Computed values

| Compound | Symmetry | System | Functional | Result | experiment |
|---|---|---|---|---|---|
| FePt<sub>4</sub>Ni<sub>2</sub>Pd | Pm | on the lattice of FeCo4Ni2Pd | GGA-PBEsol | DOS near E<sub>F</sub> (about ±0.2 eV) 1.122 states/eV per atom; electron spin polarization in an energy window around E<sub>F</sub> -15.69 %; largest local spin magnetic moment μ<sub>spin</sub> 2.321 Bohr magnetons | - |
| Al<sub>6</sub>GaP<sub>4</sub>As<sub>3</sub> | R3m | -1.6% biaxial strain in the (0001) plane | GGA-PBEsol | directional harmonic mean hole mass ⟨1/m<sub>h</sub>*⟩⁻¹ 0.287 m_e; E(ε) − E(0) 6.279 meV atom⁻¹; average in-plane normal stress (+ tensile, − compressive) -2.950 GPa | - |
| LaB<sub>6</sub> | P4/mmm | on the lattice of PuB6 | HISS | calculated band gap E<sub>g</sub> 0.0 eV | - |
| ordered W<sub>0.25</sub>Mo<sub>0.75</sub> | P2/m | -0.75% uniaxial strain along [001] | EAM (force field) | cell volume per atom 16 Å³ per atom | - |
| B2 ZnY | Pm-3m | - | PET-OMat-S (machine-learned potential) | cell volume per atom 23 Å³ per atom | volume 22.90 Å³/atom (diffraction) |
| HgInGa4Se8 | P-42m | +0.5% biaxial strain in the (001) plane | GGA-PBEsol | cell volume per atom 26 Å³ per atom | - |
| SrLaBiZrO<sub>6</sub> | R3 | - | r²SCAN | strong-absorption edge at α = 10 × 10⁴ cm⁻¹ 4.314 eV; R(589 nm) 14.27 %; refractive index at a wavelength of 589 nm 2.215; k at 589 nm 0.000; refractive index at a wavelength of 193 nm 2.392; k at 193 nm 1.668 | - |
| FeNi2S4 | C2/m | - | SevenNet-l3i5 (machine-learned potential) | cell volume per atom 14 Å³ per atom | FeNi2S4 (Fd-3m): volume 15.14 Å³/atom (diffraction) |